{"compound": "Ce₂SbO₂", "space_group": "I4/mmm", "method": "r²SCAN", "atomic volume [Å3/atom]": 20.8, "experiment": "volume = 22.05 Å³/atom (diffraction)"}
{"compound": "BaZn₃P₃", "space_group": "Pm3̄n", "method": "r²SCAN", "atomic volume [Å3/atom]": 21.4}